Simulation summary

1. PbSrHf2O6 (P4/mmm): HSE06@PBE calculated smallest direct gap 4.735 eV
2. ordered Mg₀.₅Zn₀.₅O (P3m1, trigonal): vdW-DF-C09 calculated smallest direct gap 1.690 eV [measured: Mg0.5Zn0.5O (alloy, P63mc): band gap 4.5 eV (film)]
3. ordered In₀.₅Sc₀.₅N (P3m1, trigonal), at the lattice parameters of InGaN₂: HSE calculated smallest direct gap 2.778 eV
4. ordered MoTe₁.₇₅S₀.₂₅ (Cm, monoclinic), biaxial ε∥ = +3%, (001) plane: HSE06@PBE calculated smallest direct gap 1.219 eV